DFT results

BiMnSbS4 (Cmc21) | r²SCAN+rVV10 | volume: 23.3 Å³/atom
CrZr15O7N17 (No. 1) | DFT (r2SCAN) | volume: 12.9 Å³/atom
PbO (No. 62) | r²SCAN+rVV10 | volume: 18.8 Å³/atom [expt.: PbO (P4/nmm): volume = 19.83 Å³/atom (295 K, diffraction)]
Ca2Pd2Sb (P4/mbm) | DFT (r2SCAN) | volume: 22.5 Å³/atom
Na14Cd3Sb4O20 (No. 1) | DFT (r2SCAN) | volume: 12.2 Å³/atom
Ba3NiScGeO4 (P4/nmm) | r²SCAN+rVV10 | volume: 18.4 Å³/atom
Ti3WSi4As4 (P4mm) | DFT (r2SCAN) | volume: 15.5 Å³/atom
BaPbBiSbO6 (No. 4) | DFT (r2SCAN) | volume: 15.9 Å³/atom
Bi4GeS8 (No. 216) | DFT (r2SCAN) | volume: 27.9 Å³/atom
BaSr2Cu2Sc2O5Te2 (No. 139) | DFT (r2SCAN) | volume: 17.6 Å³/atom
Ba4ZnO (No. 63) | DFT (r2SCAN) | volume: 44.9 Å³/atom
Ba12TiO8(O2)6 (No. 81) | DFT (r2SCAN) | volume: 19.5 Å³/atom
Cu2AgZn3 (No. 71) | DFT (r2SCAN) | volume: 13.5 Å³/atom
CuMn2O4 (No. 91) | r²SCAN+U | volume: 10.5 Å³/atom [expt.: CuMn2O4 (Fd-3m): volume = 10.25 Å³/atom (diffraction)]
Si (No. 162) | DFT (r2SCAN) | volume: 21.3 Å³/atom [expt.: Si (Fd-3m): volume = 20.02 Å³/atom (diffraction)]
Zn(OH)2 (P212121) | DFT (r2SCAN) | volume: 10.5 Å³/atom [expt.: volume = 10.65 Å³/atom (5 K, diffraction)]
Ni7PtGa16S32 (C2/m) | r²SCAN+rVV10 | volume: 19.5 Å³/atom
H6SiC2P2O6 (P63) | r²SCAN+rVV10 | volume: 10.7 Å³/atom
Ca9Ir (No. 164) | DFT (r2SCAN) | volume: 40.2 Å³/atom
Ag2HgSiSeS3 (No. 8) | DFT (r2SCAN) | volume: 23.1 Å³/atom
K5Pd7Sc5Te19 (No. 6) | r²SCAN+rVV10 | volume: 28.5 Å³/atom
Ag12Al5B (No. 38) | DFT (r2SCAN) | volume: 16.2 Å³/atom
Tb2S3 (Pnma) | hybrid DFT (HSE06) | volume: 21.7 Å³/atom
YRh2 (No. 194) | DFT (r2SCAN) | volume: 17.6 Å³/atom [expt.: YRh2 (Fd-3m): volume = 17.56 Å³/atom (diffraction)]
SnGe2F8 (P21/c) | r²SCAN+rVV10 | volume: 13.8 Å³/atom
ScHfAsS2 (No. 166) | r²SCAN+D4 | volume: 22.2 Å³/atom
CsSc3S4 (No. 166) | r²SCAN+rVV10 | volume: 21.2 Å³/atom
Al3BC (R3m) | DFT (r2SCAN) | volume: 12.2 Å³/atom
MgIn9 (No. 10) | r²SCAN+rVV10 | volume: 25.4 Å³/atom
KAgSnTe2 (No. 62) | r²SCAN+rVV10 | volume: 31.2 Å³/atom
YPd6Sn (No. 225) | DFT (LDA) | volume: 15.7 Å³/atom
CuSi2O5 (No. 55) | r²SCAN+U+rVV10 | volume: 11.6 Å³/atom